DFT results

formula & symmetry & system & method & remark & static dielectric constant & lab value \\
\hline
Mg2AuAlTe4 & I-42m, no. 121 & - & DFT-PBEsol & doubtful & 10.6 & - \\
GeHfO3 & P2_1/m, no. 11 & - & DFT-PBEsol & - & 24.5 & - \\
PbTiO3 & R3m, no. 160 & - & DFT-PBEsol & - & 214.5 & PbTiO3 (perovskite, P4mm): static permittivity 190 (practical ceramic, possibly modified) \\
Al3GaP2As2 & Amm2, no. 38 & -0.8% [100] uniaxial strain & r2SCAN+D3(BJ) & - & 10.3 & - \\
Sc2O2ClBr & P4mm & - & SOGGA & - & 34.1 & - \\
ordered Sn0.5Ge0.5C & Cmmm, no. 65 & - & r2SCAN+D3(BJ) & - & 11.4 & - \\
orthorhombic KNbO3 & - & [001], [100] shear strain component = +1.12% & r2SCAN+D3(BJ)-ATM & - & 67.9 & unstrained KNbO3 (perovskite, Amm2): static permittivity 700 (298 K) \\
Sr3Ti2SnO9 & P-3m1 & - & DFT-r2SCAN & doubtful: two programs disagree under PBEsol & 91.1 & - \\
RbCdP & P4/nmm & - & DFT-PBEsol & doubtful & 17.2 & - \\
MgY2SiO6 & I4/m, no. 87 & - & DFT-PBEsol & - & 27.5 & - \\
Ra3Sr3SO5 & Cm, no. 8 & - & DFT-r2SCAN & - & 20.7 & - \\
Cs2AuH & R-3m, no. 166 & - & DFT-PBEsol & - & 8.6 & - \\
ordered Ga0.5Al0.5As & Cm, no. 8 & - & DFT-PBEsol & doubtful & 13.2 & - \\
NaHF2 & R-3m & - & DFT-PBEsol & - & 4.8 & - \\
ordered Li0.5Na0.5Cl & I-42d, no. 122 & - & DFT-r2SCAN & - & 4.1 & - \\
ZnGa2Te4 & P-42m, no. 111 & - & DFT-PBEsol & doubtful & 14.1 & - \\
KLiMgS2 & I-4m2, no. 119 & - & DFT-PBEsol & - & 11.1 & - \\
BeCu2Br2Cl2 & Fmm2 & - & DFT-r2SCAN & - & 5.7 & - \\
SrCaAl2Si2O8F2 & C2, no. 5 & -0.75% equibiaxial strain in (010) & DFT-r2SCAN & - & 8.9 & - \\
CsBrF2 & Pnnm, no. 58 & +0.5% equibiaxial strain in (010) & DFT-r2SCAN & - & 5.2 & - \\
Zn4AsPN6 & Cm, no. 8 & - & DFT-r2SCAN & - & 10.6 & - \\
SrPb3S4 & R-3m & -1% uniaxial strain along [1-100] & DFT-PBEsol & doubtful & 57.1 & - \\
CsKH2 & R3m & - & DFT-r2SCAN & - & 7.6 & - \\
Sr6Te4SSe & C2/m, no. 12 & - & DFT-PBEsol & - & 12.8 & - \\
BaSnWO6 & P312, no. 149 & in the SrSnWO6 lattice & r2SCAN+D3(BJ)-ATM & - & 14.6 & - \\
BaSr2CaO4 & Cmmm & -1.6% biaxial strain in the (001) plane & DFT-PBEsol & - & 23.6 & - \\
CuAlSe2 & P4_2/m, no. 84 & - & r2SCAN+D4 & - & 6.5 & CuAlSe2 (I-42d): static permittivity 8.28 (in the basal plane, polarised infrared reflectivity) \\
SrAs2O6 & C2/m, no. 12 & in the SrV2O6 lattice & DFT-PBEsol & - & 15.3 & - \\
Be4Se3O & P-43m, no. 215 & -1% [110] uniaxial strain & DFT (LDA) & - & 9.4 & - \\
zincblende ZnS & - & ε = +2% along [001], all other strain components zero & DFT-r2SCAN & - & 8.8 & unstrained ZnS (cubic (-43m), F-43m): static permittivity 8.37 \\
Li2YLuSeS3 & Pm & - & DFT-PBEsol & - & 18.5 & - \\
Na2SnGeCl6 & R3 & -0.5% uniaxial strain along [1-100] & DFT-PBEsol & - & 10.9 & - \\